Benchmark for Gd2O2Te (I4/mmm)

Lattice constant a
- lab: 3.962 Å (X-ray diffraction)
- calculated, DFT-PBEsol: 3.925 Å
- calculated, DFT-PBE: 3.98 Å

Lattice constant c
- lab: 12.532 Å (diffraction)
- lab: 12.547 Å (powder X-ray diffraction)
- calculated, DFT-PBE: 12.68 Å
- calculated, DFT-PBEsol: 12.44 Å

Volume
- lab: 19.67 Å³/atom (diffraction)
- calculated, MACE-MPA-0+D3(BJ) (machine-learned potential): 19.33 Å³/atom
- calculated, DFT-PBE: 20.08 Å³/atom
- calculated, PET-OMat-S (machine-learned potential): 19.97 Å³/atom
- calculated, DFT (r2SCAN): 19.82 Å³/atom
- calculated, SevenNet-l3i5+D3(BJ) (machine-learned potential): 19.34 Å³/atom
- calculated, DFT-PBEsol: 19.17 Å³/atom
- calculated, MACE-MPA-0 (machine-learned potential): 19.99 Å³/atom
- calculated, r2SCAN+rVV10: 19.52 Å³/atom
- calculated, SevenNet-l3i5 (machine-learned potential): 20.2 Å³/atom